DFT results

TaHfSe4 [P2/m] by PBE+D3(BJ) → volume per atom 22 Å^3/atom
YSc2InAlN5 [Imm2] by PET-OMat-S (machine-learned potential) → volume per atom 12 Å^3/atom
In4AlP4Sb [I-4] by MACE-MPA-0 (machine-learned potential) → volume per atom 27 Å^3/atom
TiTaN [Cmmm] by GGA-PBE → volume per atom 13 Å^3/atom
W3Ge2Si4 [C2/m] by GGA-PBE → volume per atom 14 Å^3/atom
La2MnGa6 [Fm-3m] by PW91 → volume per atom 21 Å^3/atom
W2S3Te [Pmc21] by r²SCAN+D3(BJ) → volume per atom 20 Å^3/atom
VSn2SSe5 [Cm] by PBE+D3(BJ) → volume per atom 24 Å^3/atom
WTiO4 [Pmmm] by GGA-PBE → volume per atom 11 Å^3/atom
In3NP2 [P3m1] by r²SCAN+D4 → volume per atom 22 Å^3/atom
In3As2Sb [Imm2] by GGA-PBE → volume per atom 32 Å^3/atom
AlGa3N2P2 [Pm] by MACE-MPA-0 (machine-learned potential) → volume per atom 16 Å^3/atom
Sn4S5Te2Se [Cm] by GGA-PBE → volume per atom 28 Å^3/atom
LaAgO2 [P6_3/mmc] by GGA-PBE → volume per atom 20 Å^3/atom
MgZnSnO4 [Imma] by AM05 → volume per atom 12 Å^3/atom
EuGe2-type CaSi2 by GGA-PBE → volume per atom 22 Å^3/atom; vs experiment: volume = 22.25 Å³/atom (diffraction)
BiSbAs2O10 [P-1] by MACE-MPA-0 (machine-learned potential) → volume per atom 15 Å^3/atom
BeBrCl [Ima2] by PET-OMAD-S+D3(BJ) (machine-learned potential) → volume per atom 23 Å^3/atom
Ta3CoW2Mo3 [R3] by EAM (force field) → volume per atom 16 Å^3/atom
zinc-blende InN by r²SCAN → volume per atom 16 Å^3/atom; vs experiment: InN (P63mc): volume = 15.39 Å³/atom (diffraction)
Mg3ZnSO3 [Amm2] by SevenNet-0 (machine-learned potential) → volume per atom 11 Å^3/atom
ordered Sn0.5Ge0.5O2 [Cmmm] by SCAN → volume per atom 11 Å^3/atom
Ga3ScAl2N6 [P31m] by GGA-PBE → volume per atom 12 Å^3/atom
Pd2AuSn2 [P3m1] by PET-MAD-S 1.6 (machine-learned potential) → volume per atom 20 Å^3/atom
ZrTa5C6 [C2/m] by PET-MAD-S 1.6 (machine-learned potential) → volume per atom 11 Å^3/atom
NiAg2 [Fmmm] by EAM (force field) → volume per atom 15 Å^3/atom
Pt3NiSi4 [Cm] by r²SCAN → volume per atom 14 Å^3/atom
antiperovskite La3InN [Pm-3m] by GGA-PBEsol → volume per atom 26 Å^3/atom; vs experiment: volume = 26.96 Å³/atom (diffraction)
HfZr7O16 [P1] by SevenNet-l3i5 (machine-learned potential) → volume per atom 12 Å^3/atom
Sr2ZrTiO6 [Fm-3m] by GGA-PBE → volume per atom 13 Å^3/atom
Zn2Ni2TiSiO8 [Imm2] by r²SCAN+rVV10 → volume per atom 10 Å^3/atom
TeMoO6 [P4cc] by GGA-PBEsol → volume per atom 13 Å^3/atom